Calculated properties

DFT-PBEsol predicts that orthorhombic Li2PdO2 in Immm (on the lattice of Li2CuO2) (remark: without LO-TO splitting) has a highest zone-center phonon of 678 cm⁻¹.
PET-OMAD-S (machine-learned potential) gives CsCl-type RuAl (-1.5% uniaxial strain along [001]) (remark: without LO-TO splitting) a highest zone-center phonon of 321 cm⁻¹.
DFT-PBEsol predicts that LuSi2NbO8 in I-4m2 (remark: without LO-TO splitting) has a highest zone-center phonon of 1052 cm⁻¹.
MACE-MPA-0 (machine-learned potential) predicts that orthorhombic ZrTaAl4 in Imma (remark: without LO-TO splitting) has a highest zone-center phonon of 333 cm⁻¹.
DFT-r2SCAN predicts that LaIrGe3 in I4mm (remark: without LO-TO splitting) has a highest zone-center phonon of 252 cm⁻¹.
SevenNet-l3i5 (machine-learned potential) gives KLaZr2O6 in Pmm2 (remark: without LO-TO splitting) a highest zone-center phonon of 720 cm⁻¹.
DFT-PBE gives SrGaGeH in P3m1 (remark: without LO-TO splitting) a highest zone-center phonon of 1096 cm⁻¹.
DFT-PBEsol predicts that trigonal AuScSe2 in P3m1 (+2.4% biaxial strain in the (11-20) plane) (remark: without LO-TO splitting) has a highest zone-center phonon of 281 cm⁻¹.
CHGNet 0.3.0 (machine-learned potential) predicts that trigonal K3Cl2Br in P-3m1 (+2% biaxial strain in the (0001) plane, other dimensions held) (remark: without LO-TO splitting) has a highest zone-center phonon of 101 cm⁻¹.
DFT-r2SCAN gives hexagonal GaZr in P-6m2 (remark: without LO-TO splitting) a highest zone-center phonon of 242 cm⁻¹.
DFT-PBEsol gives rhombohedral GaBP2 in R3m (remark: without LO-TO splitting) a highest zone-center phonon of 722 cm⁻¹.
PET-MAD-S 1.6 (machine-learned potential) predicts that TaW3 in Ama2 (remark: without LO-TO splitting) has a highest zone-center phonon of 239 cm⁻¹.
PBE+D3(BJ) predicts that trigonal Mo2SSe2Te in P3m1 (at 8 GPa) (remark: without LO-TO splitting) has a highest zone-center phonon of 445 cm⁻¹.
PET-MAD-S 1.6 (machine-learned potential) predicts that V2NbTa2C5 in Cm (remark: without LO-TO splitting) has a highest zone-center phonon of 709 cm⁻¹.
DFT-PBE predicts that a two-dimensional structure of Ge2SSe (+2.4% biaxial strain in its plane) (remark: without LO-TO splitting) has a highest zone-center phonon of 310 cm⁻¹.
DFT-PBEsol gives orthorhombic BiVO4 in Cmmm (remark: without LO-TO splitting) a highest zone-center phonon of 682 cm⁻¹. Measurements on BiVO4 (C2/c) find a highest zone-centre phonon of 831 cm⁻¹ (295 K, Raman scattering).